Computed values

* YbNbN$_2$ (R$\bar{3}$m, rhombohedral): the Hubbard-I limit (on PBEsol, with multiplets scaled to measurement) valence of the f ion in the Hubbard-I limit 3, energy cost of promoting an electron from the occupied bands into the f states within Hubbard-I 1.0 eV
* DyHS (P-6m2): the Hubbard-I limit (on PBEsol, with multiplets scaled to measurement) valence of the f ion in the Hubbard-I limit 3, energy cost of promoting an electron from the occupied bands into the f states within Hubbard-I 4.4 eV